Simulation summary

B20 NiSi (P213) was studied in r2SCAN, where its V/N equals 11 Å³/atom. Measurements on NiSi (Pnma) find a volume of 12.09 Å³/atom (diffraction). monazite TbPO4 was studied in r2SCAN, where its D_calc equals 6.16 g cm⁻³ and its E_compound − E_competing phases equals 29 meV per atom. ZrFe3 (P63/mmc) was studied in r2SCAN, where its relative gain in the moments on expanding the lattice by 1% in volume equals 0.93 %. Within r2SCAN, AlTiTaO6 (P42nm) is found to have a ΔE_f of -3.2 eV atom⁻¹. Within HSE06, on r²SCAN's cells, Na2CN2 (C2/m) is found to have a HSE06 band gap pressure coefficient of 159 meV per GPa and a HSE06 band gap volume deformation potential of -7.33 eV. SrGa12O19 (P63mc) was studied in r2SCAN, where its D_calc equals 6.14 g cm⁻³, its E_compound − E_competing phases equals -3 meV per atom and its E_coh per atom equals 4.98 eV atom⁻¹. Mn2GaSn (I4mm) was studied in r2SCAN, where its G equals 49 GPa and its Young's modulus equals 119 GPa. Within r2SCAN, the (111) surface of NiSn2 (Fm-3m) (no spin) is found to have a specific surface energy of 0.7 J/m². Within r2SCAN, ScSn (Fm-3m) is found to have a magnetization M of 0.0 μ_B/atom. The (10-10) surface of RbMgBr3 (P63/mmc) was studied in r²SCAN+rVV10, where its E_vac − E_VBM equals 6.2 eV. Within derived from diffusion Monte Carlo on cohesion (with LDA's fixed nodes) and from the RPA on formation and cohesion (on r²SCAN's orbitals), C5H10N2F2 (C2/c) is found to have a RPA underbinding in the cohesive energy of 0.25 eV atom⁻¹. Within r2SCAN, Na4Fe3AlO8 (P1) is found to have a magnetization M of 0.0 μ_B/atom. CH4O2N2 (P212121) was studied in evGW0 from r²SCAN, where its evGW0 direct band gap equals 9.42 eV. Within r2SCAN, Fe2Si (P-3m1) is found to have a calculated energy gap of 0.0 eV. Within r2SCAN, Pt4Si (Pbcm) is found to have a calculated energy gap of 0.0 eV. Within r2SCAN, CaLaAlO4 (I4mm) is found to have a K_0 of 169 GPa. KBaBO3 (C2/m) was studied in diffusion Monte Carlo on cohesion (with LDA's fixed nodes), where its E_coh (DMC) equals 5.56 eV atom⁻¹. Within HSE06, Ruddlesden-Popper Sr3Fe2O6 is found to have a calculated energy gap of 3.2 eV. Within r2SCAN, Si2BP (I-42d) is found to have a G of 106 GPa and a Young's modulus of 247 GPa. Within G0W0 with spin-orbit coupling, HgCdO2 (C2/m) is found to have a calculated energy gap of 2.0 eV. Within r2SCAN, Ca5Al2Si3O14 (P1) is found to have a V/N of 13 Å³/atom. Within r²SCAN+U, CaFeO(AsO4) (P-1) is found to have a magnetization M of 0.0 μ_B/atom. The (120) surface of SiI2Br (Pnma) was studied in r²SCAN+rVV10, where its specific surface energy equals 0.1 J/m². Within r²SCAN+DMFT at 600 K with a fixed double counting, VTe3 (Cmcm) is found to have a proportion of states on the magnetic ions at the poorer edge of the DMFT band gap, defined as 0 if the gap is absent or set by a broad band of 0.00 %. Within r2SCAN, PbPr2Si2S8 (Cc) is found to have a ΔE_f of -1.4 eV atom⁻¹. Within r2SCAN, BaCd2Cl6 (P-31m) is found to have a V/N of 30 Å³/atom. antifluorite Li2Te (Fm-3m) was studied in HSE06, where its calculated direct band gap equals 3.99 eV. HgZnSe2 (R3m) was studied in HSE06, where its calculated direct band gap equals 0.76 eV. rutile SnO2 was studied in r2SCAN, where its V/N equals 12 Å³/atom. As measured, SnO2 (P42/mnm) has a volume of 11.97 Å³/atom (diffraction). Ag2HgGeTe4 (I-4) was studied in r²SCAN+rVV10, where its V/N equals 32 Å³/atom. Ba3VO6 (Cmc21) was studied in r²SCAN+U (remark: the magnetic order is undecided), where its largest local moment equals 0.51 μB and its saturation magnetic polarisation J_s equals 0.06 T. KBePO4 (Pna21) was studied in r2SCAN, where its V/N equals 12 Å³/atom. As measured, it has a volume of 12.51 Å³/atom (diffraction).